Simulation summary

Formula & Symmetry & Case & Method & Remark & Result & experiment \\
\hline
tetragonal BeSrI$_4$ & I4$_1$/amd & - & r2SCAN+rVV10 & - & net magnetic moment 0.00 μB/atom & - \\
rhombohedral Al$_2$Zn$_2$Y$_3$Si$_4$P(0001) surface & R3m & - & DFT-r2SCAN & - & surface energy 0.96 J/m2 & - \\
SrOs3PtSb12 & R-3 & (11-20) surface & DFT-r2SCAN & may be polar & surface energy 1.13 J/m2 & - \\
tetragonal In$_4$MgN$_5$(210) surface & I-4 & - & r2SCAN+rVV10 & - & surface energy 1.65 J/m2 & - \\
orthorhombic RuCoPS & Pmn2$_1$ & - & r2SCAN, with independent particles & - & film's extinction coefficient k at 193 nm 2.17; film's refractive index n at 193 nm 2.03 & - \\
Rb2GeCl6 & Fm-3m & (111) surface & r2SCAN+rVV10 & - & surface energy 0.18 J/m2 & - \\
hexagonal As$_2$Te$_3$ & P6$_3$/mmc & no spin & rev-vdW-DF2 & - & volume 28.2 Å³/atom & As2Te3 (C2/m): volume 28.25 Å³/atom (diffraction) \\
MgIn2SnO6 & R3 & - & DFT-HSE06 & - & volume 11.9 Å³/atom & - \\